Crystal; Space group; System; Theory; Remark; Result; measured
orthorhombic RhFeSc; Imma, #74; +1.5% biaxial strain in the (001) plane; DFT-PBE; -; theoretical energy band gap 0.00 eV; -
orthorhombic FeMg3B8; Cmmm, #65; +1.5% biaxial strain in the (001) plane, other dimensions held; DFT (r2SCAN); -; magnetization M 0.25 μB/atom; -
cubic Ti2SrBaO6; Fm-3m, #225; +3% uniaxial strain along [111]; CHGNet 0.3.0 (machine-learned potential); -; cell volume per atom 12.9 Å3/atom; -
monoclinic Al2GaInAsP2Sb; Pm, #6; +2.25% shear strain between [001] and [010]; DFT-PBEsol; -; "energy difference ΔE with respect to the unstrained lattice 1.069 meV per atom; shear stress τ 0.628 GPa"; -
orthorhombic CoScBa2O5; Imma, #74; -; PBE+U; -; cell volume per atom 15.5 Å3/atom; -
Pb3HfTi2O9; Cmmm; at 3 GPa; DFT (r2SCAN); -; "cell parameter a 5.629 Å; b-axis lattice constant 16.87 Å; c 4.003 Å; mass per unit volume 9.086 g cm⁻³; mean nearest-neighbour (NN) spacing 2.086 Å; min. O–1NN distance 1.900 Å"; -
La2MnCoSi2; P-4m2; -1% biaxial strain in the (001) plane; DFT-PBE; -; cell volume per atom 20.3 Å3/atom; -
trigonal CdPb2I6; P3m1, #156; -; rev-vdW-DF2; -; bulk modulus 15 GPa; -
3R-TaSe2; R3m; -; DFT (LDA); -; cell volume per atom 20.6 Å3/atom; TaSe2 (P63/mmc): volume = 21.58 Å³/atom (diffraction)
cubic RuHfPb2O6; Fm-3m, #225; +0.75% uniaxial strain along [110]; MACE-MPA-0 (machine-learned potential); -; cell volume per atom 13.6 Å3/atom; -
GaAl2N3; Cm; -; DFT (LDA); -; theoretical energy band gap 3.25 eV; GaAl2N3 (alloy, P63mc): band gap = 4.87 eV (film, optical transmittance and reflectance)
cubic Zn2V3C; P4_132, #213; -; DFT-PBE; -; cell volume per atom 12.2 Å3/atom; -
Se; P3221; -; TASK; -; theoretical minimum direct band gap 1.861 eV; Se (β, P21/c): band gap = 1.74 eV
Al2Cu; P-3m1; +2.4% biaxial strain in the (0001) plane, other dimensions held; RPBE; -; "density of states within about 0.2 eV of the Fermi energy 0.244 states/eV per atom; ⟨v_F⟩ 10.13 10⁵ m/s"; -
otavite (CdCO3); -; -; MS2; -; direction-averaged hole mass m_h (harmonic mean) 1.636 m_e; -
orthorhombic Al8Co3Ir5; Amm2, #38; +1% biaxial strain in the (100) plane; SevenNet-0 (machine-learned potential); -; "energy difference ΔE with respect to the unstrained lattice 1.162 meV per atom; mean in-plane normal stress in the tension-positive convention 1.472 GPa"; -
rhombohedral Zn3MgO4; R3m, #160; -3% uniaxial strain along [1-100], other dimensions held; DFT-PBEsol; -; "direction-averaged hole mass m_h (harmonic mean) 0.595 m_e; energy difference ΔE with respect to the unstrained lattice 7.602 meV per atom; stress along the uniaxial loading direction (positive for tension) -6.535 GPa"; -
monoclinic SnSi3O8; C2/m, #12; -0.5% biaxial strain in the (100) plane; HSE06@PBE; -; theoretical minimum direct band gap 5.577 eV; -
trigonal Mo2Nb2S5Se3; P3m1, #156; -; PBE+D3(BJ); -; "mass per unit volume 5.685 g cm⁻³; mean nearest-neighbour (NN) spacing 2.476 Å; cell parameter a 3.264 Å; c 24.54 Å; avg. NN distance at the Nb site (6 neighbors) 2.539 Å"; -
hexagonal HgPbSeTe; P6_3mc, #186; +2.4% biaxial strain in the (0001) plane, other dimensions held; PET-OMAD-S+D3(BJ) (machine-learned potential); -; "energy difference ΔE with respect to the unstrained lattice 6.905 meV per atom; mean in-plane normal stress in the tension-positive convention 1.371 GPa"; -
orthorhombic Ni3Co3WTi; Pmm2, #25; on the lattice of TiWRu3Ni3; DFT (LDA); -; theoretical energy band gap 0.00 eV; -
AlInGa2O6; P-3m1; +0.5% biaxial strain in the (0001) plane; GLLB-SC; -; effective mass of electrons 0.32 m_e; -
In3PAsSb; P3m1; -; DFT-PBE; without LO-TO splitting; maximum zone-center phonon frequency (no LO-TO splitting) 276 cm-1; -
rhombohedral SnMg2GeO6; R3, #146; -; rigid-ion Morse (force field); -; "arithmetic mean of the Voigt and Reuss shear moduli 78.97 GPa; modulus of elasticity (Hill average) 204.3 GPa; C11 328.5 GPa; C12 130.3 GPa; C13 85.14 GPa; C33 251.3 GPa"; -